Simulation summary

When cubic disodium sulfide is calculated with PET-OMAD-S (machine-learned potential), the volume per atom is 23.0 Å³/atom. In experiments on it, the volume is 23.39 Å³/atom (diffraction).